| formula | symmetry | system | theory | remark | electron affinity [eV] | measured |
|---|---|---|---|---|---|---|
| LaSi2TaO8 (100) surface | I-4m2 | 10.3 Å film | HSE | - | 3.48 | - |
| SnBiSbTe4 | - | isolated sheet | PW91 | - | 4.16 | - |
| InGa3As3Sb (010) surface | Cm | 4.2 Å film | GGA-PBEsol | - | 3.72 | - |
| Cd2PI (11-20) surface | R3m | 4.3 Å film | PBE+D3 | - | 3.21 | - |
| β-Ga2O3 | C2/m | (100) surface, 6.0 Å film | PBE+D3 | - | 4.84 | electron affinity = 4 eV (single crystal, (100) face, photoemission spectroscopy) |
| BaSrPI | R3m | (11-20) surface, 9.2 Å film | DFT-LDA | - | 2.30 | - |
| tolbachite (cupric chloride) | - | isolated sheet, 2 layers | PBE+D3(BJ) | - | 6.43 | - |
| wurtzite SiGe (11-20) surface | P63mc | 3.9 Å film, hydrogen-capped | r²SCAN | - | 2.42 | - |
| gallium antimonide (GaSb) | - | (10-10) thin film, about 8 Å thick, with As for the outermost Sb | PBE0@PBE | - | 3.83 | - |
| 3R-MoSSe | - | isolated sheet, 4 layers | DFT-LDA | doubtful | 5.74 | - |
| silicon-I (001) surface | - | 4.1 Å film, hydrogen-capped | GGA-PBE | - | 3.37 | - |
| Bi3SbTe6 | Pm | sheet, 2 layers | PBE+D3(BJ) | doubtful | 4.37 | - |
| Al2NP (11-20) surface | R3m | 10.3 Å film | PBE+D3 | - | 4.07 | - |
| cubic strontium fluoride (111) surface | - | 16.6 Å film | HSE06@PBE | - | 1.03 | - |
| zinc-blende cadmium telluride (110) surface | - | 4.7 Å film | revPBE+D3(BJ) | - | 3.31 | CdTe (F-43m): electron affinity = 4.28 eV |
| MgZn4S5 | Imm2 | (100) surface, 3.8 Å film | HSE06@PBE | - | 2.93 | - |